DFT results

Task: estimate the r2SCAN result for orthorhombic Co2NbW6Ta3 in Immm.
Answer: density of states N(E) averaged over approximately EF ± 0.4 eV 0.593 states/eV per atom, near-EF spin polarization 14.03 % and largest local spin magnetic moment μ_spin 1.704 Bohr magnetons

Q: What does LDA give for tetragonal HgZnCo2Pt8 in I4/mmm?
A: The magnetic moment per atom is 0.44 μ_B/atom.

Q: What does HSE06 give for rhombohedral ordered Sn1.5Ge1.5C in R3m?
A: The density of states N(E) averaged over approximately EF ± 0.2 eV is 0.237 states/eV per atom.

Q: What does MACE-MPA-0 (machine-learned potential) give for AuCl in I41/amd (+3% biaxial strain in the (001) plane, other dimensions held)?
A: The strain energy is 3.450 meV per atom and the direction-averaged in-plane stress σip (positive for tension) is 0.620 GPa.

Task: estimate the LDA+SOC result for Fe2As2O7 in C2/m (on the lattice of Fe2P2O7).
Answer: magnetic moment per atom 0.73 μ_B/atom

Q: What does LDA give for K2TlAsCl6 in R3?
A: The computed lowest direct band-gap energy E_dir is 1.862 eV.

Task: estimate the HSEsol result for delafossite InAgO2 (ε_[1-100] = +2.4%, uniaxial).
Answer: computed lowest direct band-gap energy E_dir 2.571 eV, strain energy 3.821 meV per atom and σ_uniaxial (tensile > 0) 3.546 GPa
As measured, unstrained InAgO2 (3-layer polytype, R-3m) has a smallest direct gap of 3.0 eV (powder, diffuse reflectance).

Q: What does LDA give for ZnSc2SnN4 in I-4 (on the lattice of ZnAl2SnN4)?
A: The computed lowest direct band-gap energy E_dir is 2.951 eV.

Task: estimate the BEEF-vdW result for monoclinic Ge3Si6C in Cm (ε_[001] = +3%, uniaxial).
Answer: computed electronic band gap 0.18 eV

Task: estimate the PET-OMat-S (machine-learned potential) result for orthorhombic SnSrAs in Cmcm.
Answer: lowest optical-branch frequency at the BZ center (negative for an imaginary mode) 25.53 cm⁻¹

Q: What does r2SCAN give for orthorhombic NiLaGe3 in Fmm2?
A: The density of states N(E) averaged over approximately EF ± 0.4 eV is 0.254 states/eV per atom.

Task: estimate the MACE-MPA-0 (machine-learned potential) result for SrMg2Cu2 in I4/mmm.
Answer: arithmetic mean of the Voigt and Reuss shear moduli 18.38 GPa, polycrystalline Young's modulus (Hill) 47.58 GPa, C11 50.98 GPa, C12 29.22 GPa, C13 31.19 GPa and C33 64.41 GPa

Q: What does r2SCAN give for monoclinic CuAuCs4As2 in C2/m?
A: The V/N is 35.8 Å³/atom.

Q: What does r2SCAN give for CsNa2SbO4 in I-42m (remark: doubtful)?
A: The directionally averaged hole effective mass (harmonic mean) is 1.866 m0.

Q: What does B3LYP+SOC give for trigonal ordered GaTe0.125Se0.875 in P3m1?
A: The computed electronic band gap is 1.40 eV.

Task: estimate the r2SCAN result for monoclinic V4Ta2AsP5 in Cm.
Answer: density 7.654 g/cm3, mean nearest-neighbour (NN) spacing 2.423 Å, lattice parameter a 11.47 Å, cell length b 3.239 Å, c lattice constant 9.681 Å and lattice parameter β (conventional cell) 106.4 deg

Q: What does OFR2 give for TiTa2W3 in P4/mmm?
A: The density of states N(E) averaged over approximately EF ± 0.2 eV is 1.077 states/eV per atom.

Q: What does LDA give for hexagonal Ir3Cu3V2 in P-6m2 (using the V2Ru3Ir3 cell parameters)?
A: The density of states N(E) averaged over approximately EF ± 0.2 eV is 0.741 states/eV per atom.

Q: What does MACE-MPA-0 (machine-learned potential) give for tetragonal ZnPtRhHf in I-4m2?
A: The formation energy is -0.90 eV/atom.

Q: What does r2SCAN give for hexagonal SnCuZr in P-6m2?
A: The formation energy is -0.39 eV/atom.

Q: What does HSE06 give for orthorhombic Zr2CaTeO8 in Cmmm (+3% biaxial strain parallel to (001))?
A: The lowest optical-branch frequency at the BZ center (negative for an imaginary mode) is 95.67 cm⁻¹.

Task: estimate the HISS result for ScAgGa in P-6m2 (+1.5% uniaxial strain along [1-100]).
Answer: lowest optical-branch frequency at the BZ center (negative for an imaginary mode) 96.61 cm⁻¹

Q: What does HSE12s give for monoclinic ZnCaP in C2/m (ε_[010] = +3%, uniaxial)?
A: The V/N is 21.8 Å³/atom.

Task: estimate the PET-OMat-S (machine-learned potential) result for hexagonal TaTi5 in P-62m.
Answer: lowest optical-branch frequency at the BZ center (negative for an imaginary mode) 68.93 cm⁻¹

Task: estimate the PBEsol result for Hf2TiS3 in P-62c.
Answer: formation energy -1.64 eV/atom

Task: estimate the PBEsol+D3 result for monoclinic PbSnSr2Si in Pm.
Answer: V/N 29.4 Å³/atom

Q: What does LDA+SOC give for orthorhombic CoW in Pmma?
A: The V/N is 12.4 Å³/atom.

Q: What does WC give for cubic SnAl3Ru4 in Im-3m?
A: The density of states N(E) averaged over approximately EF ± 0.4 eV is 0.693 states/eV per atom.

Task: estimate the PBEsol result for orthorhombic HfLa2O5 in Cmcm.
Answer: lowest optical-branch frequency at the BZ center (negative for an imaginary mode) 54.48 cm⁻¹, average lattice thermal conductivity at 300 K 5.706 W m-1 K-1 and average κL at 300 K (isotopically pure) 5.710 W m-1 K-1

Task: estimate the rVV10 result for monoclinic ordered InSe0.5S0.5 in P2/m.
Answer: arithmetic mean of the Voigt and Reuss shear moduli 13.50 GPa, polycrystalline Young's modulus (Hill) 35.09 GPa, highest zone-center phonon frequency of the computed cell 270.7 cm⁻¹, mixing energy relative to InS and InSe in the R-3m structure 2.782 meV per atom and ν_VRH 0.300

Q: What does PET-MAD-S 1.6 (machine-learned potential) give for tetragonal GaAgW in P4/nmm?
A: The formation energy is 0.11 eV/atom.

Task: estimate the r2SCAN result for tetragonal Mo2W2Ta in I4/mmm.
Answer: density of states N(E) averaged over approximately EF ± 0.2 eV 0.335 states/eV per atom, directionally averaged bare plasma frequency 6.140 eV, Drude ħω_p (ab-plane component) 6.332 eV, Drude ħω_p (c-axis component) 5.737 eV, ρ0λ averaged over transport directions 11.63 10⁻¹⁶ Ω m² and bulk resistivity × MFP, basal plane 10.99 10⁻¹⁶ Ω m²